Task: estimate the r2SCAN meta-GGA result for ordered InP₀.₅As₀.₅ (No. 123).
Answer: mean density of states in a window of roughly ±0.2 eV centred on E_F 0.520 states/eV per atom and Fermi velocity averaged over the Fermi surface 6.377 10⁵ m/s

Q: What does r2SCAN meta-GGA give for open-framework Si (Si24) (-0.8% [001] uniaxial strain)?
A: The average volume per atom is 21.5 Å³/atom.
As measured, unstrained Si (Fd-3m) has a volume of 20.02 Å³/atom (300 K, diffraction).

Q: What does HSE06 hybrid DFT give for CoPtNiSi3 (Pmm2) (-3.6% uniaxial strain along [100])?
A: The calculated band gap is 0.00 eV.

Q: What does SevenNet-l3i5 (machine-learned potential) give for Fe₂RhZr₃ (No. 123)?
A: The modulus of rigidity (Hill average) is 11.14 GPa, the modulus of elasticity (Hill average) is 32.66 GPa, the elastic stiffness coefficient c11 is 209.2 GPa, the elastic stiffness coefficient c12 is 131.1 GPa, the elastic stiffness coefficient c13 is 136.9 GPa and the elastic stiffness coefficient c33 is 209.0 GPa.

Task: estimate the GFN1-xTB (tight binding) result for Ge₆SiSn₅ (No. 156) (-3% (0001) biaxial strain).
Answer: E_strain 17.60 meV per atom and average of the two in-plane principal stresses (tension taken as positive) -3.240 GPa

Q: What does WC give for CdIn₆Sr₂ (No. 164)?
A: The mean density of states in a window of roughly ±0.2 eV centred on E_F is 0.438 states/eV per atom.

Q: What does LAK give for AlRu₆Si (No. 123)?
A: The calculated band gap is 0.00 eV.

Q: What does EAM (force field) give for Ag₂Cu₂Pt₃ (No. 12)?
A: The modulus of rigidity (Hill average) is 55.49 GPa, the modulus of elasticity (Hill average) is 151.9 GPa, the Voigt-Reuss-Hill Poisson ratio ν_VRH is 0.368, the longitudinal wave velocity of the polycrystalline aggregate is 4.133 km/s, the polycrystalline transverse sound velocity is 1.887 km/s and the θ_D from elastic constants is 261.9 K.

Task: estimate the DFT (PBEsol) result for BrF₂Rb (No. 166).
Answer: elastic stiffness coefficient c44 -0.65 GPa

Task: estimate the DFT (PBEsol) result for h-BN-type OZn.
Answer: direction-averaged hole mass m_h (harmonic mean) 1.075 m_e
Experiment gives OZn (P63mc) a hole mass of 0.59 m_e (overall value).

Task: estimate the HSE06 hybrid DFT result for P₅Y (No. 11) (+1% [100] uniaxial strain).
Answer: calculated minimum direct band gap 1.374 eV, E_strain 0.569 meV per atom and uniaxial normal stress (compression negative) 0.970 GPa

Q: What does SevenNet-0 (machine-learned potential) give for Ge₂O₇Pb₂Zn (No. 113) (at a pressure of 6 GPa)?
A: The average volume per atom is 14.7 Å³/atom.

Q: What does DFT-LDA give for O₆Ta₂Ti (No. 12) (C2/m-ordered, unlike-pair fraction 67%)?
A: The mean density of states in a window of roughly ±0.4 eV centred on E_F is 0.522 states/eV per atom, the near-E_F spin polarization is 15.31 % and the maximum spin magnetic moment on a single atom is 0.686 μB.

Task: estimate the DFT (PBEsol) result for AsC₂Hf₄S (No. 187) (-0.5% [0001] uniaxial strain).
Answer: calculated band gap 0.00 eV

Task: estimate the HSE06 hybrid DFT result for AgAlS₄Si (No. 5).
Answer: average volume per atom 22.2 Å³/atom

Q: What does r2SCAN meta-GGA give for GeO₄Sr₂ (No. 14)?
A: The average volume per atom is 15.0 Å³/atom.